Computed values

Formula & Space group & Case & Theory & Calculated bandgap energy [eV] & experimental value \\
\hline
orthorhombic hafnium zirconium oxide Hf$_{3}$ZrO$_{8}$ & Amm2 & +2.25% shear strain between [010] and [100] & HSE06@PBE & 6.32 & - \\
monoclinic BiSbS$_{3}$ & Cm & - & HSE06 & 1.22 & - \\
Zn2SeTe & P-6m2 & - & PBE & 0.00 & ZnSe0.5Te0.5 (alloy, F-43m): band gap 2.12 eV \\
rhombohedral Ta$_{2}$WCo$_{9}$ intermetallic & R3m & +1.5% uniaxial strain along [0001] & MS2 & 0.00 & - \\
InAl2As3 & P3m1 & - & mBJ & 1.76 & - \\
tetragonal manganese gallium germanide MnGaGe & P4/nmm & +1% biaxial strain in the (100) plane & LDA & 0.00 & - \\
trigonal sodium silver chloride NaAgCl$_{2}$ & P-3m1 & - & rSCAN & 2.13 & - \\
trigonal ZnSiSb$_{2}$ & P3m1 & - & LAK & 0.00 & - \\
orthorhombic barium titanium tin oxide Ba$_{2}$TiSnO$_{6}$ & Amm2 & +0.8% uniaxial strain along [100] & HSE06 & 3.74 & - \\
orthorhombic Ge$_{3}$Si$_{2}$C & Imm2 & at 15 GPa & revTPSS & 0.00 & - \\
SbGa2AlP4 & P-4m2 & - & PBEsol & 0.00 & - \\
trigonal GeSiC$_{2}$ & P3m1 & - & HSE06@PBE & 3.17 & - \\
wolframite-type MgWO$_{4}$ & - & - & PBE0@PBE & 5.85 & band gap 4.95 eV (77 K, excitation threshold of thermally stimulated luminescence) \\
CdZn3Se2Te2 & Pm & +2.4% biaxial strain in the (001) plane, other dimensions held & HSE06@PBE & 1.26 & - \\
2H-WTe$_{2}$ & - & - & GW (G0W0@LDA) & 1.11 & WTe2 (1T' monolayer, Pmn21): band gap 0.06 eV (monolayer, film, doped, ARPES) \\
hexagonal Ta$_{4}$GeAlC$_{2}$ & P-6m2 & - & PBE & 0.00 & - \\
4H-ZnS & - & +2.4% biaxial strain in the (0001) plane & HSE06@PBE & 2.94 & unstrained ZnS (4H, P63mc): band gap 3.85 eV \\
Li2Pd3SeO8 & R-3m & on the lattice of Li2Pd3TeO8 & PBE & 0.00 & - \\
rhombohedral ZnSiN$_{2}$ & R3m & - & mBJ & 1.18 & - \\
trigonal Ti$_{2}$SeTe$_{3}$ & P3m1 & on the lattice of Mo2SeTe3 & PBEsol & 0.00 & - \\
ScGaN2 & P3m1 & - & SCAN & 2.60 & - \\
open-framework Si (Si24) & Cmcm & - & GW (G0W0@PBE) & 1.03 & band gap 1.35 eV (Si24, quasi-direct) \\
InGa5P6 & P3m1 & +1.8% shear strain between [1-100] and [11-20] & PBE0@PBE & 2.31 & - \\
orthorhombic Co$_{2}$PtPdNi$_{4}$ intermetallic & Pmmm & - & PBEsol & 0.00 & - \\